Calculated properties

[rVV10] F6NO2P (C2/m) (remark: doubtful: two programs disagree under rVV10): volume = 12 Å³ per atom
[hybrid DFT (HSE06)] intermetallic Nb3Au2 (I4/mmm), uniaxial [100] strain of +3%: volume = 18 Å³ per atom [experiment: unstrained Nb3Au2 (I4/mmm): volume = 17.34 Å³/atom (diffraction)]